Simulation summary

Formula, Space group, System, Method, Remark, Result, observed
Y₂InN₃, "Immm, orthorhombic", "neutral Y vacancy defect, 30-atom cell", GGA-PBE, doubtful, cell spin magnetic moment 2.915 μ_B, -
ScSnSbTe₄, "F222, orthorhombic", -, GGA-PBEsol, -, atomic volume 31.3 Å³/atom, -
TiSnSe₄, "Imma, orthorhombic", "(110) face, 10.6 Å film", GGA-PBE, -, electron affinity χ 5.34 eV, -
B2 nickel monoaluminide, -, "(110) face, 10.2 Å film", GGA-PBE, -, surface energy 1.59 J m-2, -
palladosilicide (palladium silicide), -, "substitutional Ga on the Si site (site 2 of 2), 11.1% Ga", r²SCAN, -, density of states N(E) averaged over approximately E_F ± 0.4 eV 0.247 states/eV per atom, -
vanadium(III) oxide chloride (VOCl), "Pmmn, orthorhombic", -, DFT-LDA, doubtful: it includes the strain energy of another functional's geometry, ΔE_f -2.04 eV/atom, formation enthalpy = -149 kcal/mol
PdNi₅, "P2/m, monoclinic", "(001) face, 12.2 Å film", MACE-MPA-0 (machine-learned potential), -, surface energy 2.40 J m-2, -
TaNbMo₂P₄, "Amm2, orthorhombic", "substitutional Hf on the Mo site (site 1 of 2), 1 in 6", vdW-DF-cx, doubtful: it includes the strain energy of another functional's geometry, substitution energy E_sub -1.26 eV, -
mullite-type Bi₂Al₄O₉, -, -, r²SCAN, -, calculated largest spacing between adjacent energy levels near the Fermi level 3.237 eV; calculated energy gap between occupied and unoccupied states 3.237 eV, -
tantalum digermanide (TaGe₂), "P6₂22, hexagonal", -, PET-OMat-S (machine-learned potential), -, atomic volume 16.5 Å³/atom, volume = 15.79 Å³/atom (diffraction)
Co₉Pd₅, "P3m1, trigonal", -, EAM (force field), -, single-crystal elastic constant C44 51.09 GPa, -
MgSn4GeO6, Pmm2, -, r²SCAN+rVV10, doubtful: the gap is so narrow that the bands may be inverted, harmonic average of the effective mass of holes over crystal directions 0.890 m0, -
ordered CuBr₀.₅Cl₀.₅, "Cm, monoclinic", -, DFT-LDA, -, atomic volume 19.6 Å³/atom, -
RePtS₂Te₂, "Imm2, orthorhombic", "(110) face, 15.3 Å film", GGA-PBE, -, density of states N(E) averaged over approximately E_F ± 0.2 eV 0.402 states/eV per atom, -
HfSnSe₄, "C2/m, monoclinic", -, PET-OMAD-S (machine-learned potential), doubtful: it includes the strain energy of another functional's geometry, ΔE_f -0.79 eV/atom, -
VNbO₄, "Imm2, orthorhombic", "substitutional N on the O site (next to 1 Nb and 1 V), 12.5% N", GGA-PBEsol, -, density of states N(E) averaged over approximately E_F ± 0.4 eV 0.352 states/eV per atom; spin polarization P close to the Fermi level 73.28 %; cell spin magnetic moment 2.985 μ_B; maximum local spin moment 1.120 μ_B, -